1. PbSnO2 (space group Pmmn, orthorhombic), on the lattice of BaSnO2: mBEEF E_onset (α = 10 μm⁻¹) 1.799 eV, optical reflectance for 589 nm light 16.81 %, RI at 589 nm 2.273, k at 589 nm 0.467, RI at 193 nm 1.780, k at 193 nm 1.296
2. SrGe3Te4 (space group Pm, monoclinic), on the lattice of BaGe3Te4: revTPSS E_onset (α = 10 μm⁻¹) 1.129 eV, optical reflectance for 589 nm light 46.34 %, RI at 589 nm 4.272, k at 589 nm 2.013, RI at 193 nm 1.101, k at 193 nm 1.906
3. CaSn2Te3 (space group P-3m1): rSCAN E_onset (α = 10 μm⁻¹) 1.581 eV, optical reflectance for 589 nm light 54.44 %, RI at 589 nm 5.809, k at 589 nm 2.154, RI at 193 nm 0.951, k at 193 nm 1.507
4. AlNbF8 (space group Amm2, orthorhombic): DD-RSH-CAM E_onset (α = 10 μm⁻¹) 11.19 eV, optical reflectance for 589 nm light 2.706 %, RI at 589 nm 1.394, k at 589 nm 0.000, RI at 193 nm 1.442, k at 193 nm 0.000
5. Cu2HgGeS4 (space group Pmn21, orthorhombic), at 12 GPa: r2SCAN-L E_onset (α = 10 μm⁻¹) 2.313 eV, optical reflectance for 589 nm light 28.83 %, RI at 589 nm 3.281, k at 589 nm 0.340, RI at 193 nm 2.259, k at 193 nm 1.569
6. B8N2AsP3Sb2 (space group C2, monoclinic): evGW0@PBEsol E_onset (α = 10 μm⁻¹) 3.224 eV, optical reflectance for 589 nm light 29.39 %, RI at 589 nm 3.368, k at 589 nm 0.001, RI at 193 nm 2.896, k at 193 nm 2.925
7. GaAlSbAs (space group Pmm2): TASK E_onset (α = 10 μm⁻¹) 2.463 eV, optical reflectance for 589 nm light 30.21 %, RI at 589 nm 3.430, k at 589 nm 0.190, RI at 193 nm 1.552, k at 193 nm 2.697
8. Bi2AlS4I (space group C2/m, monoclinic), -2% biaxial strain in the (001) plane: PBEsol E_onset (α = 10 μm⁻¹) 2.261 eV, optical reflectance for 589 nm light 38.13 %, RI at 589 nm 4.209, k at 589 nm 0.277, RI at 193 nm 1.625, k at 193 nm 1.456
9. Ga5H9 (space group I4mm, tetragonal), at 0.5 GPa: HSE06+D3 E_onset (α = 10 μm⁻¹) 3.744 eV, optical reflectance for 589 nm light 12.60 %, RI at 589 nm 2.101, k at 589 nm 0.000, RI at 193 nm 1.809, k at 193 nm 1.279
10. NaGaTe2 (space group P-4m2, tetragonal), +0.5% biaxial strain in the (001) plane: r2SCAN E_onset (α = 10 μm⁻¹) 2.642 eV, optical reflectance for 589 nm light 22.83 %, RI at 589 nm 2.823, k at 589 nm 0.129, RI at 193 nm 1.753, k at 193 nm 2.131
11. Ga2Al3P5 (space group Cm, monoclinic), -1.5% uniaxial strain along [100]: PBEsol E_onset (α = 10 μm⁻¹) 2.993 eV, optical reflectance for 589 nm light 31.36 %, RI at 589 nm 3.546, k at 589 nm 0.005, RI at 193 nm 1.223, k at 193 nm 2.795
12. InGaCl6 (space group C2, monoclinic): DD-r2SCANH E_onset (α = 10 μm⁻¹) 7.062 eV, optical reflectance for 589 nm light 7.603 %, RI at 589 nm 1.761, k at 589 nm 0.000, RI at 193 nm 2.072, k at 193 nm 0.000
13. strontium tin oxide (space group Imma, orthorhombic), +1% biaxial strain in the (100) plane: HSE06 E_onset (α = 10 μm⁻¹) 4.761 eV, optical reflectance for 589 nm light 9.669 %, RI at 589 nm 1.903, k at 589 nm 0.000, RI at 193 nm 2.087, k at 193 nm 0.252
14. Sr4TaSbN2O6 (space group Amm2, orthorhombic): PBEsol E_onset (α = 10 μm⁻¹) 4.098 eV, optical reflectance for 589 nm light 16.27 %, RI at 589 nm 2.352, k at 589 nm 0.000, RI at 193 nm 2.001, k at 193 nm 1.009
15. downeyite (selenium(IV) oxide), +2.25% shear strain between [110] and [001]: rev-vdW-DF2 E_onset (α = 10 μm⁻¹) 3.762 eV, optical reflectance for 589 nm light 16.23 %, RI at 589 nm 2.349, k at 589 nm 0.000, RI at 193 nm 1.511, k at 193 nm 1.383; vs experiment: unstrained SeO2 (P42/mbc): refractive index = 1.76 (at 589 nm)
16. Cd8S6TeSe (space group Pm, monoclinic): B3LYP E_onset (α = 10 μm⁻¹) 3.609 eV, optical reflectance for 589 nm light 18.13 %, RI at 589 nm 2.483, k at 589 nm 0.008, RI at 193 nm 2.334, k at 193 nm 1.254
17. lutetium(III) sulfide (space group R-3m, rhombohedral): MGGAC E_onset (α = 10 μm⁻¹) 3.596 eV, optical reflectance for 589 nm light 17.56 %, RI at 589 nm 2.443, k at 589 nm 0.000, RI at 193 nm 2.104, k at 193 nm 1.344
18. Ag2CdSnTe4 (space group I-42m, tetragonal), -1% uniaxial strain along [001]: HSE06 E_onset (α = 10 μm⁻¹) 1.473 eV, optical reflectance for 589 nm light 27.60 %, RI at 589 nm 2.835, k at 589 nm 0.979, RI at 193 nm 1.645, k at 193 nm 2.030
19. cadmium metastannate (space group R-3c, rhombohedral), +2% biaxial strain in the (0001) plane: DD-r2SCANH E_onset (α = 10 μm⁻¹) 3.986 eV, optical reflectance for 589 nm light 11.59 %, RI at 589 nm 2.032, k at 589 nm 0.000, RI at 193 nm 2.164, k at 193 nm 0.436
20. BeZnSn2As4 (space group I-42m, tetragonal): HSE06 E_onset (α = 10 μm⁻¹) 2.096 eV, optical reflectance for 589 nm light 37.15 %, RI at 589 nm 4.062, k at 589 nm 0.477, RI at 193 nm 1.454, k at 193 nm 2.719
21. Na2LiPSe4 (space group I-4, tetragonal): TASK E_onset (α = 10 μm⁻¹) 4.267 eV, optical reflectance for 589 nm light 12.70 %, RI at 589 nm 2.107, k at 589 nm 0.000, RI at 193 nm 1.627, k at 193 nm 1.154
22. Cd5S4Se (space group I4/m), -2% uniaxial strain along [001]: HSE03 E_onset (α = 10 μm⁻¹) 3.042 eV, optical reflectance for 589 nm light 25.66 %, RI at 589 nm 3.053, k at 589 nm 0.005, RI at 193 nm 1.628, k at 193 nm 1.997
23. zirconium triselenide (space group P21/m, monoclinic): r2SCAN-L E_onset (α = 10 μm⁻¹) 1.592 eV, optical reflectance for 589 nm light 33.18 %, RI at 589 nm 3.582, k at 589 nm 0.668, RI at 193 nm 1.268, k at 193 nm 2.163
24. Ca6W2N6O (space group R-3, rhombohedral), at 6 GPa: HSE06 E_onset (α = 10 μm⁻¹) 2.473 eV, optical reflectance for 589 nm light 22.52 %, RI at 589 nm 2.806, k at 589 nm 0.000, RI at 193 nm 2.278, k at 193 nm 1.409
25. LiSeAsS (space group Cm, monoclinic), +0.5% biaxial strain in the (100) plane: r2SCAN E_onset (α = 10 μm⁻¹) 0.832 eV, optical reflectance for 589 nm light 37.97 %, RI at 589 nm 3.043, k at 589 nm 1.810, RI at 193 nm 2.168, k at 193 nm 1.463
26. Ti4Co3IrBi4 (space group P-43m, cubic): PBEsol E_onset (α = 10 μm⁻¹) 1.545 eV, optical reflectance for 589 nm light 61.81 %, k at 589 nm 4.095, RI at 193 nm 1.555, k at 193 nm 2.137
27. lead zirconate titanate 50/50 (space group P4/mmm, tetragonal): evGW0@PBEsol E_onset (α = 10 μm⁻¹) 4.090 eV, optical reflectance for 589 nm light 19.39 %, RI at 589 nm 2.573, k at 589 nm 0.000, RI at 193 nm 2.287, k at 193 nm 1.663; vs experiment: PbZr0.5Ti0.5O3 (alloy, P4mm): refractive index = 2.54 (film, ellipsometry at 633 nm)
28. LiICl2 (space group P63/mmc, hexagonal): N12-SX E_onset (α = 10 μm⁻¹) 4.569 eV, optical reflectance for 589 nm light 11.43 %, RI at 589 nm 2.021, k at 589 nm 0.000, RI at 193 nm 0.940, k at 193 nm 1.220
29. HfZrSi2O8 (space group P-42m, tetragonal), on the lattice of HfZrTi2O8: PBEsol E_onset (α = 10 μm⁻¹) 4.270 eV, optical reflectance for 589 nm light 17.76 %, RI at 589 nm 2.437, k at 589 nm 0.199, RI at 193 nm 2.695, k at 193 nm 0.867
30. SrSbAsO6 (space group P312), +4.5% shear strain between [1-100] and [0001]: PBEsol E_onset (α = 10 μm⁻¹) 4.161 eV, optical reflectance for 589 nm light 11.19 %, RI at 589 nm 2.005, k at 589 nm 0.000, RI at 193 nm 1.941, k at 193 nm 0.231
31. Mg2InSbO6 (space group R3, rhombohedral), +2% uniaxial strain along [0001], other dimensions held: r2SCAN E_onset (α = 10 μm⁻¹) 4.013 eV, optical reflectance for 589 nm light 10.56 %, RI at 589 nm 1.963, k at 589 nm 0.000, RI at 193 nm 1.987, k at 193 nm 0.567
32. copper trifluoride (space group C2/m, monoclinic), +3% shear strain between [010] and [001]: HSE06+D3(BJ) (remark: doubtful: the result may have an error that comes from the set-up or the analysis) E_onset (α = 10 μm⁻¹) 4.032 eV, optical reflectance for 589 nm light 8.699 %, RI at 589 nm 1.837, RI at 193 nm 0.673, k at 193 nm 0.946